First-principles data

r2SCAN predicts that CsGdCdSe3 [Cmcm, no. 63] (remark: in its own antiferromagnetic order) has a net magnetization of 0.00 Bohr magnetons per atom. optB88-vdW predicts that tetragonal BaC2 has a computed band-gap energy of 1.61 eV. PBE predicts that BaFe2Se3 [Pnma, no. 62] has a volume of 25.2 Å^3/atom. Experiment gives it a volume of 25.21 Å³/atom (300 K, diffraction). r2SCAN predicts that BaGa2Si2O8 [C2/c, no. 15] (using the r2SCAN-rVV10 relaxed structure) (remark: of the electrons alone, at long wavelengths) has a refraction index of 1.65 and a refractive index anisotropy (Δn) of 0.0180. SCAN predicts that Nb4AlC3 [P63/mmc] has an a-axis length of 3.136 Å and a lattice parameter c of 24.241 Å. As measured, it has a = 3.12, c = 24.12 Å (MAX phase). RPBE gives KEuPSe4 [P2_1/m, no. 11] (remark: in its own antiferromagnetic order) a net magnetization of 0.00 Bohr magnetons per atom. optB88-vdW gives kamiokite (Fe2Mo3O8) a volume of 11.1 Å^3/atom. As measured, it has a volume of 11.20 Å³/atom (diffraction). rev-vdW-DF2 gives TiBe12 [I4/mmm] an effective isotropic shear modulus μ of 135 GPa, a polycrystalline Young's modulus E of 299 GPa, an orientation-averaged Poisson's ratio of 0.109, a c11 of 354 GPa, a c12 of 0.8 GPa and a c13 of 34.0 GPa. When it is measured, the shear modulus is 127 GPa (ceramic, ultrasonic velocity), the Young's modulus is 282 GPa (D2b) and the Poisson's ratio is 0.099 (D2b). B3LYP gives Eu2O2(SO4) [C2/c] a volume of 12.8 Å^3/atom. In the lab, Eu2O2(SO4) (C2/c) shows a volume of 12.36 Å³/atom (diffraction). rVV10 predicts that orthorhombic YTiO3 has a net magnetization of 0.20 Bohr magnetons per atom. Measurements on YTiO3 (Pnma) find a saturation moment per atom of 0.16 μB (orthorhombic GdFeO3-type perovskite, single crystal, magnetometry). vdW-DF3-opt2 gives HoAu2 [I4/mmm, no. 139] an a-axis length of 3.689 Å and a lattice parameter c of 8.953 Å. Experimentally, it has a = 3.675 Å (C11 type). PBE+D3 gives tetragonal LiYF4 an E_f of -3.81 eV/atom. vdW-DF-cx gives Ag8SnSe6 [Pmn21] (remark: it relaxed far from the starting structure) an E_f of -0.09 eV/atom. Experiment gives it a formation enthalpy of -320.4 kJ/mol (EMF with Ag4RbI5 solid electrolyte). vdW-DF3-opt2 gives LaPd2As2 [I4/mmm] a P-wave velocity of 4.23 km s⁻¹, a transverse sound velocity vt of 2.03 km s⁻¹ and a TD of 252 K. As measured, LaPd2As2 (I4/mmm) has a Debye temperature of 261 K (calorimetric, low-temperature specific heat). vdW-DF3-opt2 predicts that YNiC2 [Amm2, no. 38] has an a-axis length of 3.570 Å, a b-axis length of 4.497 Å and a lattice parameter c of 5.984 Å. Experimentally, YNiC2 (Amm2) has a = 3.573, b = 4.508, c = 6.035 Å (orthorhombic CeNiC2-type, Amm2 setting, powder XRD, on the paper's own axes). PBE0 gives NdB6 [Pm-3m] an a-axis length of 4.118 Å. As measured, it has a = 4.128 Å.